Calculated properties

According to MACE-MPA-0+D3(BJ) (machine-learned potential), tetragonal BiOCl (P4/nmm) (+3% uniaxial strain along [110]) (remark: without LO-TO splitting) has an ω$_{max}$(Γ) of 457 cm-1.

According to DFT (LDA), LiGa (Fd-3m) (remark: without LO-TO splitting) has an ω$_{max}$(Γ) of 394 cm-1.

At the Tersoff (force field) level, wurtzite GaAs (+1% biaxial strain in the (10-10) plane) (remark: without LO-TO splitting) shows an ω$_{max}$(Γ) of 344 cm-1. Experimentally, GaAs (P63mc) has a highest zone-centre phonon of 267 cm⁻¹ (nanostructure, Raman scattering at room temperature).

According to PET-MAD-S 1.6 (machine-learned potential), C5Ge2Si5 (Pmm2) (remark: without LO-TO splitting) has an ω$_{max}$(Γ) of 879 cm-1.

At the DFT-PBEsol level, ilmenite-type NbLiO$_3$ (R$\bar{3}$) (remark: without LO-TO splitting) shows an ω$_{max}$(Γ) of 775 cm-1. Experimentally, it has a highest zone-centre phonon of 738 cm⁻¹ (powder, Raman scattering).

At the DFT-PBEsol level, Lu3InN4 (I4/mmm) (remark: without LO-TO splitting) shows an ω$_{max}$(Γ) of 480 cm-1.

At the GFN1-xTB (tight binding) level, hexagonal close-packed Ir (-2% biaxial strain in the (0001) plane) (remark: without LO-TO splitting) shows an ω$_{max}$(Γ) of 102 cm-1.

At the MACE-MPA-0+D3(BJ) (machine-learned potential) level, MoW$_3$Se$_4$Te$_4$ (Cm) (remark: without LO-TO splitting) shows an ω$_{max}$(Γ) of 296 cm-1.